compound, space group, case, method, average volume per atom [Å^3/atom], measured
scandium aluminum boride (Sc3AlB), "Pm-3m, no. 221", under 6 GPa, PET-OMat-S (machine-learned potential), 19, -
Sn2GeSi, "P-4m2, no. 115", uniaxial strain ε = -1% along [110], GFN1-xTB (tight binding), 28, -
CuAu-ordered Ga2SbAs, P-4m2, +1.5% biaxial strain in the (100) plane, PET-OMAD-S+D3(BJ) (machine-learned potential), 25, -
BaCu, Pm-3m, -, MACE-MPA-0 (machine-learned potential), 31, -
lithium hafnium oxide (Li8HfO6), "R-3, no. 148", under 2.5 GPa, r²SCAN, 9, -
gallium aluminum phosphide (GaAlP2), "P3m1, no. 156", uniaxial strain ε = -1% along [11-20], r²SCAN, 20, -
Hf3TiCN3, "I4mm, no. 107", -, PBE, 12, -
tantalum vanadium oxide (TaVO5), "P2/m, no. 10", -, PET-MAD-S 1.6 (machine-learned potential), 13, TaVO5 (Pnma): volume 16.19 Å³/atom (diffraction)